Calculated properties

rVV10 predicts that orthorhombic SnO (space group Pmn2₁) (biaxially strained by -1% in the (001) plane) (remark: without LO-TO splitting) has a top optical phonon of 467 cm⁻¹.
PET-OMat-S (machine-learned potential) gives cubic WMnNiAl (space group F4̄3m) (+3% shear, axes [001] and [110]) (remark: without LO-TO splitting) a top optical phonon of 336 cm⁻¹.
Stillinger-Weber (force field) gives CdZn4SeTe4 (space group R3m) (remark: without LO-TO splitting) a top optical phonon of 299 cm⁻¹.
GGA-PBEsol predicts that hexagonal AlScGa (space group P6₃/mmc) (remark: without LO-TO splitting) has a top optical phonon of 275 cm⁻¹.
DFT-LDA gives CdSbP (space group C2) (+1.5% uniaxial strain along [100], other dimensions held) (remark: without LO-TO splitting) a top optical phonon of 420 cm⁻¹.
GGA-PBEsol gives trigonal Mg₂Cd₄S₃Se₃ (space group P3m1) (+2% biaxial strain in (0001), no Poisson relaxation) (remark: without LO-TO splitting) a top optical phonon of 342 cm⁻¹.
HSE06 hybrid DFT predicts that tetragonal LaZr₂Ir₂ (space group I4/mmm) (at 2 gigapascals) (remark: without LO-TO splitting) has a top optical phonon of 233 cm⁻¹.
In experiments on ZrS2 (1T trigonal, P-3m1), the highest zone-centre phonon is 334 cm⁻¹ (300 K, micro-Raman spectroscopy). DFT-LDA gives ZrS2 (space group R-3m) (remark: without LO-TO splitting) a top optical phonon of 326 cm⁻¹.